First-principles data

hexagonal WS2 in P63/mmc, 2D slab, 4 layers by LDA => ionization energy 5.30 eV; vs experiment: WS2 (R3m): ionisation energy = 5.74 eV (film, 1 layer)
rock-salt AlN(001) slab, 10.1 Å film by r2SCAN => ionization energy 4.95 eV; vs experiment: AlN (P63mc): ionisation energy = 9.5 eV (air-exposed epitaxial film, unchanged after sputter and anneal, synchrotron ARUPS)
trigonal ZrSSe in P3m1, 2D slab, 1 layer by PBE+D3(BJ) => ionization energy 5.76 eV
monoclinic In2Ga2P3Bi(010) slab in Cm, 10.2 Å film by r2SCAN => ionization energy 4.86 eV
cotunnite (PbCl2) in Pnma, (010) surface plane, 9.0 Å film by PBEsol => ionization energy 7.02 eV
zinc-blende GaAs(110) slab, 8.0 Å film by PBEsol => ionization energy 4.99 eV; vs experiment: ionisation energy = 5.56 eV ((110) face)
delafossite LaCuO2 in R-3m, (10-10) surface, 6.7 Å film by r2SCAN+D4 => ionization energy 3.84 eV
monoclinic Sn2S3Se in Cm, 2D slab, 2 layers by LDA (remark: doubtful) => ionization energy 6.65 eV